Calculations on RaCuBS₃ (space group C2/m, #12) with r2SCAN yield a net magnetization of 0.00 μB/atom.

With r2SCAN, we obtain for Pd15Tl3Bi2 (space group P4/mmm) a net magnetization of 0.00 μB/atom.

Calculations on LaYMoO6 (space group Aea2) with HSE06 yield a calculated Eg of 3.72 eV.

With PBE, we obtain for Hf2Co (space group I4/mcm) a shear modulus μ of 30 GPa and a Young's modulus of elasticity of 84 GPa.

Calculations on LiTiPtIn (space group F4̄3m, #216) (start: HSE06) with G₀W₀@HSE06 yield a min. Eg^dir (G0W0, HSE06 start) of 1.61 eV and an excess of the smallest direct quasiparticle bandgap over the fundamental one in one-shot GW from HSE06 of 0.40 eV.

Calculations on BiMnRuO₆ (space group P312, #149) (transition: Néel) with r2SCAN linear response yield a magnon velocity from linear response of 15.2 km s⁻¹.

With PBE, we obtain for U₇N₆Te₄ (space group I4/mmm, #139) a net magnetization of 0.93 μB/atom.

With HSE06, we obtain for CsCl-type TlBr (space group Pm3̄m, #221) a calculated smallest direct gap of 2.59 eV. Measurements on it find a smallest direct gap of 3.05 eV (optical).

Calculations on Rb₂MnV₂O₆Cl₂ (space group Cm, #8) with r2SCAN+U yield a heat of formation of -2.29 eV per atom.

With r2SCAN+rVV10, we obtain for SrCuO₂ (space group P4₂/mmc, #131) a largest atom-resolved magnetic moment of 0.39 μ_B, a spontaneous magnetization of 0.00 T and an energy of the lowest non-ferromagnetic order relative to the ferromagnetic state of -16 meV per magnetic atom.

Calculations on MgMn₂Ni₄Al (space group P4/mmm, #123) with r2SCAN yield a volume per atom of 12.5 Å^3/atom.

With r2SCAN+rVV10, we obtain for Ca₃Y₂Te₆ (space group R3̄m, #166) a calculated Eg of 1.43 eV.

Calculations on PdBi2 (space group I4/mmm) with r2SCAN yield a net magnetization of 0.00 μB/atom.

Calculations on LiTl₂LuF₆ (space group P6₃mc, #186) with HSE06 yield a calculated smallest direct gap of 5.96 eV, a calculated band gap with SOC of 5.61 eV, a volumetric mass density of 6.93 g/cc and a ΔE vs. competing phases of 34 meV atom⁻¹.

With r2SCAN+rVV10, we obtain for CsTaSe₃ (space group Pna2₁, #33) a heat of formation of -1.18 eV per atom.

Calculations on Ni₃As₅Te (space group Pmn2₁, #31) with r2SCAN yield a net magnetization of 0.00 μB/atom.

With r2SCAN, we obtain for Cs₄Ge₉ (space group I4mm, #107) a net magnetization of 0.00 μB/atom.

Calculations on La₄NiPbSb₃ (space group Immm, #71) with r2SCAN yield a net magnetization of 0.00 μB/atom.

With r2SCAN, we obtain for CrB₄ (space group Immm, #71) a shear modulus μ of 274 GPa and a Young's modulus of elasticity of 623 GPa.

Calculations on YNiSb₂ (space group P4/nmm, #129) with r2SCAN yield a heat of formation of -0.75 eV per atom.

With r2SCAN+U+rVV10 fit to orders, we obtain for MnBr₂ (space group P3̄1m, #162) (transition: Curie) a Curie–Weiss temperature ΘCW from exchange parameters fitted to magnetic orderings of -126 K, a magnon bandwidth from energy mapping of 19 meV and a spin-wave stiffness constant from a fit to the energies of magnetic configurations of 131 meV Å². As measured, MnBr2 (P-3m1) has a Curie-Weiss temperature of -2 K (fit 70-180 K).

With r2SCAN, we obtain for Ni₂FeS₄ (space group Fd3̄m, #227) a heat of formation of -0.52 eV per atom.

With r2SCAN+rVV10, we obtain for Ni(NH3)2I2 (space group Imm2) a calculated Eg of 1.32 eV.

Calculations on MgZn₂P₂ (space group I4₁/acd, #142) with HSEsol yield a heat of formation of -0.43 eV per atom.